Task: estimate the GGA-PBE result for beryllium chromite in Fd3̄m, cubic.
Answer: net moment 0.0 μB/atom

Task: estimate the r²SCAN result for RuTlF₆ in R3̄, rhombohedral.
Answer: energy of formation -2.1 eV/atom

Task: estimate the r²SCAN result for SnHf₂O₆ in P2₁/c, monoclinic.
Answer: energy of formation -3.1 eV/atom

Task: estimate the r2SCAN+rVV10 result for ThBaAs₂ in P6₃/mmc, hexagonal.
Answer: shear modulus 36 GPa and Young's modulus 90.6 GPa

Task: estimate the GGA-PBE result for SnPtLu₂ in Fm3̄m, cubic.
Answer: net moment 0.0 μB/atom

Q: What does vdW-DF2 give for H₃P₂OI₃ in P1, triclinic?
A: The density is 3.24 g/cm³.

Q: What does r²SCAN give for RbAg(NO3)2 in C2?
A: The calculated band gap is 2.6 eV.

Q: What does an optimally tuned hybrid with spin-orbit coupling give for KAu in Fm-3m?
A: The calculated band gap is 3.1 eV.

Task: estimate the HSEsol result for SnMgK₂Se₄ in I4̄2m, tetragonal.
Answer: energy of formation -1.1 eV/atom

Q: What does r²SCAN give for BaLaScO4 in Cmcm?
A: The volume is 16 Å³/atom.

Q: What does HSE give for AuK₂AsS₄ in P2₁/m, monoclinic?
A: The calculated least direct gap is 1.78 eV.

Q: What does r²SCAN give for CuCoF6 in R-3?
A: The energy of formation is -1.9 eV/atom.

Task: estimate the r2SCAN+rVV10 result for MgCs₂SiSe₄ in I4̄2m, tetragonal.
Answer: energy of formation -1.2 eV/atom

Task: estimate the r²SCAN result for CaFe4Ni8 in I4/mmm.
Answer: energy of formation -0.1 eV/atom

Task: estimate the r²SCAN result for La₃NaSe₅ in P6₃/mcm, hexagonal.
Answer: density 5.86 g/cm³, energy above competing phases 71 meV/atom and cohesive energy 4.97 eV/atom

Q: What does r²SCAN give for potassium carbide in Pnma, orthorhombic?
A: The energy of formation is 0.1 eV/atom.

Q: What does GGA-PBEsol give for Au₃Ce₃Sb₄ in I4̄3d, cubic?
A: The energy to lift an f electron into the empty bands, in the Hubbard-I limit is 2.8 eV.

Q: What does r²SCAN give for Fe₃LiK₂Se₄ in C2/c, monoclinic?
A: The net moment is 0.0 μB/atom.

Task: estimate the r²SCAN result for WNiLa₂O₆ in P2₁/c, monoclinic.
Answer: density 8.10 g/cm³, energy above competing phases 230 meV/atom and cohesive energy 6.47 eV/atom

Q: What does r²SCAN give for lithium oxalate in P1̄, triclinic?
A: The energy of formation is -1.7 eV/atom.
In the lab, Li2C2O4 (P21/c) shows a formation enthalpy of -1375 kJ/mol (powder, 298.15 K, solution calorimetry).

Q: What does r²SCAN give for TlKO in C2/m, monoclinic?
A: The energy of formation is -1.1 eV/atom.

Q: What does r²SCAN give for Rh₃YB₂ in P6/mmm, hexagonal?
A: The states at Fermi level is 0.366 per eV per atom.

Q: What does G0W0 with spin-orbit coupling give for AuCs₂Br in P4/mmm, tetragonal?
A: The calculated band gap is 4.0 eV.

Task: estimate the r2SCAN+rVV10 result for InLiCl₂ in I4/mcm, tetragonal.
Answer: volume 23 Å³/atom

Task: estimate the rev-vdW-DF2 result for LuSBr in Pmmn, orthorhombic.
Answer: energy of formation -2.0 eV/atom

Task: estimate the r²SCAN result for GaSrLiN₂ in P3m1, trigonal.
Answer: volume 13 Å³/atom
Experiment gives GaSrLiN2 (C2/m) a volume of 13.00 Å³/atom (diffraction).

Task: estimate the r2SCAN+rVV10 result for CoAs₂P in Immm, orthorhombic.
Answer: volume 16 Å³/atom

Task: estimate the G0W0@r2SCAN result for LuB₃O₆ in Ibam, orthorhombic.
Answer: least direct gap by G0W0 from r2SCAN 8.49 eV and excess of the least direct gap over the band gap by G0W0 from r2SCAN 0.48 eV

Task: estimate the HSE result for Sn₂ZnCaSr₂ in Pmc2₁, orthorhombic.
Answer: energy of formation -0.6 eV/atom

Task: estimate the GGA-PBE result for Mn₂NdSiC in Cmcm, orthorhombic.
Answer: bulk modulus 140 GPa

Task: estimate the HSE result for Pd₃Se₂S₄ in P2₁/c, monoclinic.
Answer: calculated least direct gap 1.79 eV

Task: estimate the a learned potential, quasi-harmonic to first order, on a structure that the potential relaxed and DFT didn't result for YNbO4 in I41/amd.
Answer: mean linear thermal expansion at 300 K by a learned potential 2.9 10⁻⁶/K, mean linear thermal expansion from 300 to 1000 K by a learned potential 3.8 10⁻⁶/K, mean Grüneisen parameter at 300 K by a learned potential 0.54, thermal pressure coefficient at 300 K by a learned potential 1.18 MPa/K, thermal expansion along a at 300 K by a learned potential -1.2 10⁻⁶/K and thermal expansion along b at 300 K by a learned potential -1.2 10⁻⁶/K